wurtzite ZnSe | MACE-MPA-0 (machine-learned potential) | volume: 23.8 A^3/atom [lab value: volume 22.39 Å³/atom (diffraction)]
Sn2SSe2Te in P3m1, #156 | rev-vdW-DF2 | formation energy from the elements: -0.16 eV atom⁻¹
CoPt2NiSi4 in Pm, #6 | MACE-MPA-0 (machine-learned potential) | volume: 13.6 A^3/atom
monoclinic HfO2, +2.4% equibiaxial strain in (001), other strain components zero | r²SCAN | average nearest-neighbor distance: 2.098 Å | shortest center-to-vertex distance in the Hf coordination polyhedron: 2.066 Å | longest Hf–X distance (X = first-shell neighbor): 2.305 Å
Al4PN3 in P-43m, #215, lattice fixed to that of Ga4PN3 | PBE (remark: without LO-TO splitting) | top zone-centre optical mode: 544 1/cm
ordered Si0.5Ge0.25Sn0.25 in P-4m2, #115, uniaxial [001] strain of -3% | r²SCAN | elastic strain energy: 6.604 meV per atom | tension-positive uniaxial stress: -2.827 GPa
In2GaSb3 in I-4m2, #119 | PBE (remark: without LO-TO splitting) | top zone-centre optical mode: 190 1/cm
Zn3SeTe2 in P3m1, #156 | PET-MAD-S 1.6 (machine-learned potential) | formation energy from the elements: -0.66 eV atom⁻¹
Ni2GeO4 in Fd-3m | PBEsol | electron band mass: 0.73 m_e
MgZn5S6 in P3m1, #156 | MACE-MPA-0+D3(BJ) (machine-learned potential) | formation energy from the elements: -0.97 eV atom⁻¹
LiSbTe2 in R-3m, #166 | LDA | computed min. direct gap: 0.697 eV
ZrSnS4 in P-3m1, #164 | HSE06@PBE | computed min. direct gap: 2.497 eV
Pb2MgBr6 in P-3m1, #164 | PBEsol | reciprocal of the direction-averaged inverse hole effective mass: 1.599 m_e
Pt2Fe3 in Immm | PBE | volume: 13.6 A^3/atom
HfSSe, ultrathin sheet | LDA (remark: doubtful) | IP: 5.78 eV
ZrSiO4 in P-4m2, #115, lattice fixed to that of ZrTiO4 | PBEsol | electron band mass: 0.26 m_e